Calculated properties

According to DFT (PBEsol), niobium replacing magnesium (NbMg) in MgC2 in No. 136 (site fraction 1/16) has a cell spin magnetic moment of 1 μ_B.
According to LAK, Pd substituting for Ca in Ca2Al2O5 in Ima2 (25% Pd) has a cell spin magnetic moment of 2 μ_B and a highest spin magnetic moment among all atomic sites of 1.350 μ_B.
According to DFT (PBEsol), a neutral Co-on-Ir antisite in IrCo3Al4 in P4/mmm (32-atom cell) has a cell spin magnetic moment of 0.010 μ_B and a highest spin magnetic moment among all atomic sites of 0.004 μ_B.
According to r2SCAN+D3(BJ), Cl substituting for Se (site 2 of 2) in Na2PdSe2 in Cmc21 (12.5% Cl) (remark: doubtful) has a cell spin magnetic moment of 0.333 μ_B and a highest spin magnetic moment among all atomic sites of 0.105 μ_B.
At the BEEF-vdW level, chlorine replacing oxygen (ClO) (site 3 of 5) in ZnMoO4 in No. 12 (site fraction 1/16) shows a cell spin magnetic moment of 1.003 μ_B and a highest spin magnetic moment among all atomic sites of 0.768 μ_B.
According to r2SCAN+D3(BJ), P substituting for S (site 1 of 4) in Zn7S4Se3 in R3m (25% P) (remark: doubtful) has a cell spin magnetic moment of 0.082 μ_B and a highest spin magnetic moment among all atomic sites of 0.044 μ_B.
According to TM, cobalt replacing silicon (CoSi) in wurtzite-derived BeSiN2 (site fraction 1/8) has a cell spin magnetic moment of 2.963 μ_B and a highest spin magnetic moment among all atomic sites of 2.075 μ_B.
According to r2SCAN+rVV10, Nb substituting for Ti in TiCoPtAl in R3m (1 in 8) (remark: doubtful: the moment doesn't fit the electron count, so bands are partly filled on this k-mesh) has a cell spin magnetic moment of 0.772 μ_B and a highest spin magnetic moment among all atomic sites of 1.681 μ_B.
At the DFT-LDA level, a neutral antimony antisite on the gallium site (SbGa) (site 4 of 7) in Ga7As3Sb4 in No. 8 (42-atom supercell) (remark: doubtful) shows a cell spin magnetic moment of 0.151 μ_B and a highest spin magnetic moment among all atomic sites of 0.041 μ_B.
According to rVV10, silver replacing zirconium (AgZr) in ZrS3 in No. 11 (site fraction 1/8) has a cell spin magnetic moment of 0.956 μ_B and a highest spin magnetic moment among all atomic sites of 0.151 μ_B.
According to r2SCAN+D3(BJ)-ATM, a neutral Cu interstitial in VSn3S6Se2 in Cm (24-atom cell) has a cell spin magnetic moment of 3 μ_B and a highest spin magnetic moment among all atomic sites of 1.572 μ_B.
According to r2SCAN+rVV10, lead replacing indium (PbIn) (next to 4 P) in In2Ga2P3As in No. 8 (site fraction 1/8) (remark: doubtful: the moment doesn't fit the electron count, so bands are partly filled on this k-mesh) has a cell spin magnetic moment of 0.653 μ_B and a highest spin magnetic moment among all atomic sites of 0.119 μ_B.
At the r2SCAN meta-GGA level, a neutral Nb vacancy in TaNbO5 in Cc (28-atom cell) shows a cell spin magnetic moment of 3 μ_B and a highest spin magnetic moment among all atomic sites of 0.826 μ_B.
According to r2SCAN meta-GGA, tellurium replacing tantalum (Te_Ta) in Ta2VO6 in No. 136 (25% Te doping) (remark: not the ground state) has a cell spin magnetic moment of 5 μ_B and a highest spin magnetic moment among all atomic sites of 1.995 μ_B.
At the DFT (PBEsol) level, bismuth replacing tellurium (BiTe) in CuInTe2 in No. 122 (site fraction 1/16) (remark: doubtful) shows a cell spin magnetic moment of 0.340 μ_B and a highest spin magnetic moment among all atomic sites of 0.040 μ_B.
At the TM level, a neutral vacancy on the potassium sublattice (VK) in CsKNiC4N4 in No. 15 (44-atom supercell) shows a cell spin magnetic moment of 1 μ_B and a highest spin magnetic moment among all atomic sites of 0.272 μ_B.
At the DFT (PBEsol) level, bismuth replacing tin (BiSn) in SrSnO3 in No. 63 (site fraction 1/6) (remark: doubtful: the moment doesn't fit the electron count, so bands are partly filled on this k-mesh) shows a cell spin magnetic moment of 0.778 μ_B and a highest spin magnetic moment among all atomic sites of 0.108 μ_B.
At the DFT (PBEsol) level, mercury replacing gallium (HgGa) (site 2 of 2) in MnGa2S2Se2 in No. 1 (site fraction 1/10) shows a cell spin magnetic moment of 24 μ_B and a highest spin magnetic moment among all atomic sites of 4.094 μ_B.
At the DFT (PBEsol) level, Al substituting for Cr in BaCrS2 in P4/nmm (1 in 8) (remark: doubtful: the moment doesn't fit the electron count, so bands are partly filled on this k-mesh) shows a cell spin magnetic moment of 3.222 μ_B and a highest spin magnetic moment among all atomic sites of 3.186 μ_B.
According to rVV10, a neutral Br vacancy in Ga2Te2BrI in Cm (36-atom cell) has a cell spin magnetic moment of 1 μ_B and a highest spin magnetic moment among all atomic sites of 0.216 μ_B.
At the PBEsol+D3(BJ) level, a neutral vacancy on the cadmium sublattice (VCd) (site 5 of 5) in ordered CdS0.8Se0.2 in No. 8 (30-atom supercell) (remark: doubtful: the moment doesn't fit the electron count, so bands are partly filled on this k-mesh) shows a cell spin magnetic moment of 0.864 μ_B and a highest spin magnetic moment among all atomic sites of 0.173 μ_B.
According to r2SCAN meta-GGA, MnCoGe in No. 194 has a cell spin magnetic moment of 48.01 μ_B and a highest spin magnetic moment among all atomic sites of 3.377 μ_B. Measurements on it find an ordered moment of 2.4 μB (hexagonal Ni2In-type, for Mn, NMR).
At the r2SCAN+D3(BJ)-ATM level, nitrogen replacing carbon (NC) in CsCuC2 in No. 131 (site fraction 1/16) (remark: doubtful) shows a cell spin magnetic moment of 0.259 μ_B and a highest spin magnetic moment among all atomic sites of 0.013 μ_B.
According to TASK, a neutral Mg-on-Se antisite (site 2 of 4) in Mg3Cd3Se4Te2 in P3m1 (48-atom cell) (remark: doubtful: the moment doesn't fit the electron count, so bands are partly filled on this k-mesh) has a cell spin magnetic moment of 1.89 μ_B and a highest spin magnetic moment among all atomic sites of 0.065 μ_B.